NaYNi4Si2 [P-6m2, No. 187] by PBEsol => density 5.184 g/cc, average distance from each atom to its closest neighbor 2.434 Å, a 3.935 Å, c-axis lattice parameter 9.623 Å, ⟨dNN⟩ (Y site, 14-fold coordination) 3.038 Å
NbWCN [P3m1, No. 156] by PBE => density 11.62 g/cc, average distance from each atom to its closest neighbor 2.212 Å, a 2.928 Å, c-axis lattice parameter 5.828 Å, ⟨dNN⟩ (W site, 6-fold coordination) 2.204 Å
GaN [P6_3/mmc, No. 194] by rev-vdW-DF2 => density 4.397 g/cc, average distance from each atom to its closest neighbor 1.849 Å, a 3.203 Å, ⟨dNN⟩ (Ga site, 3-fold coordination) 1.849 Å [experimental value: GaN (P63mc): density = 6.1 g/cm³ (298 K)]
ZrRuAs [P-62m, No. 189] by PBEsol => density 9.188 g/cc, average distance from each atom to its closest neighbor 2.594 Å, a 6.558 Å, c-axis lattice parameter 3.890 Å, ⟨dNN⟩ (Zr site, 15-fold coordination) 3.044 Å [experimental value: a = 6.586, c = 3.891 Å]
Ga2NP [P3m1, No. 156] by PBE => density 4.744 g/cc, average distance from each atom to its closest neighbor 2.090 Å, a 3.555 Å, c-axis lattice parameter 5.899 Å, average distance from the Ga site to its first coordination shell 2.089 Å
Al4O5 [Cmcm] by PBEsol => density 3.364 g/cc, average distance from each atom to its closest neighbor 1.825 Å, a 3.008 Å, cell parameter along the b axis 10.25 Å, c-axis lattice parameter 12.04 Å, ⟨dNN⟩ (Al site, 6-fold coordination) 2.090 Å
MgSnS2 [P4mm, No. 99] by rev-vdW-DF2 => density 3.503 g/cc, average distance from each atom to its closest neighbor 2.554 Å, a 4.912 Å, c-axis lattice parameter 4.070 Å, ⟨dNN⟩ (Mg site, 4-fold coordination) 2.474 Å
AgCuAl4 [P4/mmm] by PBE => density 4.298 g/cc, average distance from each atom to its closest neighbor 2.542 Å, a 4.105 Å, c-axis lattice parameter 6.404 Å, ⟨dNN⟩ (Ag site, 10-fold coordination) 2.802 Å
HfZrO4 [I4_1md, No. 109] by PBE => density 7.126 g/cc, average distance from each atom to its closest neighbor 2.105 Å, a 6.916 Å, c-axis lattice parameter 6.502 Å, ⟨dNN⟩ (Zr site, 6-fold coordination) 2.117 Å
tetragonal PbTiO3 by PBE => density 7.146 g/cc, average distance from each atom to its closest neighbor 1.990 Å, a 3.840 Å, c-axis lattice parameter 4.775 Å, minimum distance from Pb to any other atom 2.482 Å [experimental value: density = 8.014 g/cm³ (perovskite, from unit-cell volume), a = 3.903, c = 4.152 Å (tetragonal perovskite)]
Ga4Te2SeS [Pm, No. 6] by PBE => density 4.549 g/cc, average distance from each atom to its closest neighbor 2.504 Å, a 6.209 Å, cell parameter along the b axis 4.022 Å, c-axis lattice parameter 9.430 Å, cell angle beta (conventional cell) 90.72 deg
Sc2TeO6 [R-3, No. 148] by PBEsol => density 3.951 g/cc, average distance from each atom to its closest neighbor 1.944 Å, a 5.554 Å, c-axis lattice parameter 14.79 Å, ⟨dNN⟩ (Sc site, 3-fold coordination) 2.004 Å